Compound & Symmetry & System & Functional & Remark & Result & measured \\
\hline
LaYAl2O6 & Fm-3m & - & PBEsol & without LO-TO splitting & maximum zone-center phonon frequency (no LO-TO splitting) 825 cm⁻¹ & - \\
Au1 Hf1 & Pm-3m & - & PBEsol & - & formation enthalpy -0.5 eV/atom & - \\
In6 P5 Sb1 & Cm & +0.5% uniaxial strain along [100] & PET-OMAD-S (machine-learned potential) & - & volume 27 Å³ per atom & - \\
rock salt zinc oxide & - & -1.6% biaxial strain in the (001) plane & RPBE & - & electron effective mass 0.21 m_0 & unstrained ZnO (phase not stated): electron mass 0.24 m_e (single crystal, bare mass, magnetic field perpendicular to c, cyclotron resonance) \\
Mo3CrN4 & P-6m2 & - & PBEsol & - & length of lattice vector a 2.789 angstrom; c-axis lattice parameter 11.08 angstrom; calculated density 8.808 g cm⁻³; average nearest-neighbor distance ⟨d_NN⟩ 2.096 angstrom; d_min(N–first shell) 2.036 angstrom; largest N–ligand distance in the first coordination shell 2.191 angstrom & - \\
zirconium disulfide & I4_1/amd & - & r2SCAN & - & calculated density 3.573 g cm⁻³; average nearest-neighbor distance ⟨d_NN⟩ 2.543 angstrom; length of lattice vector a 5.081 angstrom; c-axis lattice parameter 11.19 angstrom; d_min(Zr–any atom) 2.543 angstrom & ZrS2 (P-3m1): density 3.81 g/cm³ \\
C1 Hf1 N2 Ti2 & P3m1 & on the lattice of HfZr2CN2 & r2SCAN & - & average DOS within approximately ±0.2 eV of the Fermi level 0.427 states/eV per atom & - \\
TiV3O8 & Pmmm & - & PBE & - & theoretical VBM–CBM gap 0.0 eV & - \\
Al2NP & P-4m2 & - & MACE-MPA-0 (machine-learned potential) & - & G_VRH 52.54 GPa; Hill-averaged Young's modulus 138.4 GPa; stiffness matrix element C11 180.9 GPa; stiffness matrix element C12 79.03 GPa; stiffness matrix element C13 111.4 GPa; stiffness matrix element C33 178.4 GPa & - \\
Ba1 Cu1 Ni1 Sb2 & I-4m2 & - & PBEsol & - & average DOS within approximately ±0.2 eV of the Fermi level 0.426 states/eV per atom & - \\
Heusler FeCo2In & Fm-3m & -1% uniaxial strain along [111] & PBEsol & doubtful & average DOS within approximately ±0.2 eV of the Fermi level 0.327 states/eV per atom; spin polarization near the Fermi level 27.26 % & - \\
BST50 & Fm-3m & -1.5% biaxial strain in the (001) plane & LDA & - & theoretical VBM–CBM gap 1.7 eV & Ba0.5Sr0.5TiO3 (alloy, Pm-3m): optical gap 3.2 eV (film, spin-coated at 8000 rpm on Si, annealed at 850 C, Tauc plot from reflectance) \\
S1 Se1 Zn2 & P-4m2 & -2.4% biaxial strain in the (001) plane & Stillinger-Weber (force field) & - & energy relative to the unstrained structure 8.297 meV/atom; direction-averaged in-plane stress σ_ip (positive for tension) -2.703 GPa & - \\
C1 Si1 Sn1 Zr1 & P3m1 & - & PET-MAD-S 1.6 (machine-learned potential) & - & volume 18 Å³ per atom & - \\
MgSiN2 & P3m1 & +1.5% biaxial strain in the (0001) plane, other dimensions held & RPBE & - & lowest optical phonon frequency at Γ (imaginary shown as negative) 213.4 cm⁻¹ & - \\
tungsten diselenide & - & nanosheet & r2SCAN & - & electron affinity (EA) 3.7 eV & - \\
Cu1 Hg2 Zr1 & F-43m & +3% biaxial strain in the (001) plane & r2SCAN & - & volume 19 Å³ per atom & unstrained Cu1 Hg2 Zr1 (F-43m): volume 21.07 Å³/atom (diffraction) \\
Mg2TiSiO6 & R3 & +1.6% biaxial strain in the (10-10) plane, other dimensions held & PBE & - & electron effective mass 2.02 m_0 & - \\
As2 Ga3 Sb1 & P3m1 & - & r2SCAN & - & volume 25 Å³ per atom & - \\
Ni3 Ru1 Si4 & Pm & +1% biaxial strain in the (001) plane & PBE & - & largest Si–ligand distance in the first coordination shell 2.660 angstrom; out-of-plane strain normal to (001) -0.823 % & - \\
As1 In2 P1 & Pmn2_1 & - & r2SCAN & - & polycrystalline shear wave velocity 2.487 km/s; Debye temperature from elastic constants 274.9 K & - \\
As1 Cl1 Hg2 & P3m1 & on the lattice of Cd2AsCl & PBE+D3(BJ) & doubtful & average electron speed at the Fermi level 3.825 10⁵ m/s & - \\
F3 La4 N3 & P2/m & -4.5% biaxial strain in the (001) plane, other dimensions held & PBE & - & average nearest-neighbor distance ⟨d_NN⟩ 2.392 angstrom; d_min(La–first shell) 2.251 angstrom; largest La–ligand distance in the first coordination shell 2.768 angstrom & - \\
In5AlP5As & P3m1 & +1.6% uniaxial strain along [1-100] & PET-OMAD-S (machine-learned potential) & - & volume 25 Å³ per atom & - \\
Br3 Cl3 Cs3 K1 Rb2 & Cmm2 & +1.2% biaxial strain in the (010) plane & PBE & - & largest Rb–ligand distance in the first coordination shell 4.387 angstrom; out-of-plane strain normal to (010) -1.000 % & - \\
GaAlB2As4 & Pmm2 & - & PBEsol & - & theoretical VBM–CBM gap 0.0 eV & - \\
Cu1 Pd1 Sn2 & P-3m1 & - & SevenNet-0 (machine-learned potential) & - & lowest optical phonon frequency at Γ (imaginary shown as negative) 91.71 cm⁻¹ & - \\
scandium oxide & R-3 & - & PBEsol & - & total energy with respect to the R-3c structure 50.98 meV/atom & - \\
magnesium titanate & Imma & - & CHGNet 0.3.0 (machine-learned potential) & - & G_VRH 87.71 GPa; Hill-averaged Young's modulus 226.9 GPa; Poisson's ratio (Voigt–Reuss–Hill average) 0.294; longitudinal wave velocity of the polycrystalline aggregate 8.857 km/s; polycrystalline shear wave velocity 4.787 km/s; Debye temperature from elastic constants 728.1 K & MgTiO3 (R-3): Debye temperature 687 K (from elastic constants, from the density and sound velocities measured by Liebermann); MgTiO3 (ilmenite structure, R-3): longitudinal speed of sound 8.38 km/s (polycrystal), transverse speed of sound 4.49 km/s (polycrystal) \\
Ga1 H4 Li1 O4 & P2/m & - & PBE+D3(BJ) & - & theoretical VBM–CBM gap 3.3 eV & - \\
Ca1 O9 Ru3 Sr2 & Cmmm & - & SevenNet-0 (machine-learned potential) & - & lowest optical phonon frequency at Γ (imaginary shown as negative) -167.1 cm⁻¹ & - \\
C1 Hf3 N3 V1 & Amm2 & spins alternating (100) planes & PBE & - & net spin moment 0.0 μ_B/atom & - \\